| Compound | Space group | Case | Theory | Remark | Result | observed |
|---|---|---|---|---|---|---|
| In₂GaAs₃ | I-4m2, #119 | (001) in-plane biaxial strain of +3% | revTPSS | - | strain energy 10.21 meV atom⁻¹; half-trace of the in-plane stress tensor (compression negative) 2.081 GPa | - |
| CuZn₂Te₃ | P3m1, #156 | pressurized to 2 GPa | DFT-PBE | - | DOS near EF (about ±0.2 eV) 0.378 states/eV per atom | - |
| ordered CdS₀.₆₂₅Se₀.₃₇₅ | Pm, #6 | under uniaxial strain of +1% in the [001] direction, other dimensions fixed | PBE+D3(BJ) | - | calculated band gap 1.1 eV | - |
| CaBGeN | P4/nmm, #129 | - | DFT-PBEsol | - | formation enthalpy -0.6 eV per atom | - |
| KAlF₄ | I-4m2, #119 | - | DFT-PBE | - | V/N 17 Å3/atom | KAlF4 (P4/mbm): volume 13.06 Å³/atom (diffraction) |
| Sr₄RhTaO₈ | C2/m, #12 | - | DFT-PBEsol | - | V/N 14 Å3/atom | - |
| Ga₅P₂As₂Sb | Imm2, #44 | - | GFN1-xTB (tight binding) | without LO-TO splitting | highest phonon wavenumber at q = 0 (without LO–TO splitting) 313 1/cm | - |
| In4AlGa3N7P | Pm | - | DFT-PBE | - | lattice constant a 8.128 Å; unit-cell parameter b 3.458 Å; unit-cell parameter c 8.342 Å; density ρ 5.846 g cm⁻³; average nearest-neighbor distance ⟨dNN⟩ 2.044 Å; conventional unit cell angle β 92.92 deg | - |